Computed values

HfF2I2 (Cmmm), at 1 GPa by PET-OMAD-S+D3(BJ) (machine-learned potential) => lowest optical phonon at the zone centre (negative if imaginary) 34.41 cm⁻¹
KLaNbRuO6 (F-43m, No. 216), uniaxial strain ε = -3% along [111] by SevenNet-l3i5 (machine-learned potential) => volume 12.9 Å³ per atom
Al4SbAs2P (P-42m, No. 111) by HSE06@PBE => computed band gap 1.24 eV
Ga3AlP4 (R3m, No. 160) by LDA => volume 19.8 Å³ per atom
ScAl3O6 (Cm, No. 8) by PBE (remark: doubtful) => electron effective mass 1.68 electron masses
TaCoNiSi2 (I-4m2, No. 119) by PET-OMat-S (machine-learned potential) => shear modulus (Hill average) 85.04 GPa, Young's modulus (Hill average) 223.4 GPa, elastic constant C11 273.7 GPa, elastic constant C12 166.2 GPa, elastic constant C13 149.4 GPa, elastic constant C33 318.9 GPa
Tl5Te3 (I4/mcm, No. 140), biaxially strained by -1% in the (100) plane by PET-OMat-S (machine-learned potential) => volume 33.2 Å³ per atom; vs expt.: unstrained Tl5Te3 (I4/mcm): volume 31.44 Å³/atom (diffraction)
CoMgTi4O8 (F-43m, No. 216) by PET-OMat-S (machine-learned potential) => volume 11.1 Å³ per atom